First-principles data

1. Bi5SbSe4Te5 [Cm]: PBE+D3 (remark: doubtful: the gap is so narrow that the bands may be inverted) hole effective mass (harmonic mean over directions) 0.153 m_0
2. WMo2S6, sheet, +2.4% biaxial strain in its plane: GFN1-xTB (tight binding) hole effective mass (harmonic mean over directions) 1.064 m_0, E_strain 12.35 meV/atom, average in-plane stress (tensile positive) 2.581 N/m
3. Sc2TaNbO8 [P2, No. 3]: revTPSS (remark: doubtful) hole effective mass (harmonic mean over directions) 2.557 m_0
4. B6P5N [Cm, No. 8]: GFN1-xTB (tight binding) hole effective mass (harmonic mean over directions) 0.301 m_0
5. MgV2O6 [C2/m]: PBEsol hole effective mass (harmonic mean over directions) 3.430 m_0
6. Zn6SSe3Te2 [P3m1, No. 156]: optB88-vdW hole effective mass (harmonic mean over directions) 0.218 m_0, shear modulus (VRH average) 23.17 GPa, Young's modulus (Voigt–Reuss–Hill average) 61.94 GPa, elastic stiffness c11 101.8 GPa, elastic stiffness c12 48.42 GPa
7. Sc2InAlO6 [R3, No. 146], +2% biaxial strain in the (0001) plane: r²SCAN (remark: doubtful) hole effective mass (harmonic mean over directions) 1.248 m_0
8. Zn2InAl3O8 [Cm, No. 8]: PBE (remark: doubtful) hole effective mass (harmonic mean over directions) 2.055 m_0
9. CdMgGa4O8 [F-43m, No. 216]: LDA (remark: doubtful) hole effective mass (harmonic mean over directions) 2.555 m_0
10. GaAlO3 [R3c]: PBE hole effective mass (harmonic mean over directions) 1.530 m_0
11. ordered In0.5Al0.5N [R3m, No. 160], +0.8% uniaxial strain along [0001]: PBE+D3 hole effective mass (harmonic mean over directions) 0.293 m_0, E_strain 0.782 meV/atom, applied uniaxial stress (σ > 0 for tension) 2.385 GPa
12. Cd2PI [R3m]: RPBE (remark: doubtful: the gap is so narrow that the bands may be inverted) hole effective mass (harmonic mean over directions) 0.136 m_0
13. CdZnTe2 [Pmm2], +1.5% biaxial strain in the (001) plane: PBEsol hole effective mass (harmonic mean over directions) 0.150 m_0
14. Mg4GeSiO8 [P3m1, No. 156]: GLLB-SC hole effective mass (harmonic mean over directions) 5.675 m_0
15. MgHgAl4O8 [F-43m]: LDA (remark: doubtful) hole effective mass (harmonic mean over directions) 0.906 m_0
16. BST 50/50 (BaSrTi2O6) [Fm-3m, No. 225]: optB88-vdW (remark: doubtful) hole effective mass (harmonic mean over directions) 1.146 m_0
17. Sr2BiTaO6 [Pmm2, No. 25], on the lattice of Ba2BiTaO6: PBEsol (remark: doubtful) hole effective mass (harmonic mean over directions) 1.098 m_0
18. CsCdIBr2 [P4/mmm, No. 123], on the lattice of CsPbIBr2: r²SCAN (remark: doubtful) hole effective mass (harmonic mean over directions) 1.385 m_0
19. HfGeSi4N8 [R3m, No. 160], -1% biaxial strain in the (10-10) plane: optB88-vdW hole effective mass (harmonic mean over directions) 0.717 m_0
20. cadmium monosulfide (CdS) [P6_3mc, No. 186]: PBE hole effective mass (harmonic mean over directions) 0.306 m_0 [expt.: CdS (wurtzite, zincblende): hole mass = 0.8 m_e (300 K)]
21. LaGd3O6 [Pm, No. 6]: PBE (remark: doubtful) hole effective mass (harmonic mean over directions) 1.235 m_0
22. bismuth oxyselenide (Bi2O2Se) [I4/mmm, No. 139], at 3 GPa: PBE hole effective mass (harmonic mean over directions) 0.490 m_0 [expt.: Bi2O2Se (I4/mmm) at ambient pressure: hole mass = 2.41 m_e (single crystal, longitudinal, ARPES)]
23. KAgBrI [R3m]: PBE hole effective mass (harmonic mean over directions) 0.880 m_0
24. Pb2Sn4SSe5 [Cm]: PW91 (remark: doubtful: the gap is so narrow that the bands may be inverted) hole effective mass (harmonic mean over directions) 0.212 m_0